Tl2PtBr5Cl (I4mm) / DFT-HSE06 / computed bandgap energy: 2.1 eV
Au2CdSiTe4 (I-42m) / vdW-DF-C09 / E_form: 0.1 eV/atom
InNbO4 (Pnc2) / DFT-PBEsol (remark: without LO-TO splitting) / highest Γ-point phonon frequency: 819 cm^-1; vs experimental value: InNbO4 (P2/c): highest zone-centre phonon = 817 cm⁻¹ (powder, Raman spectroscopy)
CsVN2 (Fd-3m) / DFT (LDA) / E_form: -1.0 eV/atom
ordered Ta0.5Nb0.5PtAu4 (C2/m) / SG4 / density of states N(E) averaged over approximately EF ± 0.4 eV: 0.685 states/eV per atom
Y3Pd2Zn (P4/mmm) / DFT-HSE06 / E_form: -0.8 eV/atom
LiKSO4 (I-4) / SevenNet-l3i5 (machine-learned potential) / V/N: 17 Å^3/atom; vs experimental value: LiKSO4 (P63): volume = 14.12 Å³/atom (diffraction)
D022 VPt3 (I4/mmm), +1% biaxial strain in the (100) plane / MACE-MPA-0 (machine-learned potential) / strain energy per atom: 2.899 meV atom⁻¹ / average in-plane stress (tensile positive): 3.022 GPa
Ti2Ta5Nb (I4/mmm) / DFT-PBEsol / lowest optical-branch frequency at the BZ center (negative for an imaginary mode): 62.86 cm^-1 / phonon-limited basal-plane resistivity at room temperature: 37.24 μΩ-cm / e-ph resistivity at room temperature (I ∥ c): 32.08 μΩ-cm / electron-phonon coupling parameter: 1.619 / electron mean free path at room temperature: 1.571 nm
ScIrGa2 (Cmcm), P = 3 GPa / PET-OMat-S (machine-learned potential) / lowest optical-branch frequency at the BZ center (negative for an imaginary mode): 73.04 cm^-1
MgAuZn2Se4 (I-42m), +2.4% equibiaxial strain in (001) / HISS (remark: without LO-TO splitting) / highest Γ-point phonon frequency: 264 cm^-1
Ti6In2ON (Fm-3m) / TASK / density of states N(E) averaged over approximately EF ± 0.4 eV: 0.594 states/eV per atom / near-EF spin polarization: 37.48 % / largest atomic spin magnetic moment: 1.040 μ_B